Crystal & Space group & Case & Method & Remark & Calculated band gap [eV] & measured \\
\hline
Mg$_{6}$CuAl & Amm2 & - & r²SCAN & - & 0.00 & - \\
antifluorite lithium oxide & - & strained +2.25% in shear between [001] and [110] & HSE & - & 6.63 & unstrained Li2O (Fm-3m): optical gap = 6.6 eV (optical absorption) \\
Mg4Mn4Si3Ge & I4mm & +1.5% uniaxial strain along [110], other dimensions held & HSE & not the ground state & 0.00 & - \\
Zn3Pt6CoNi2 & C2/m & - & HSE03 & - & 0.00 & - \\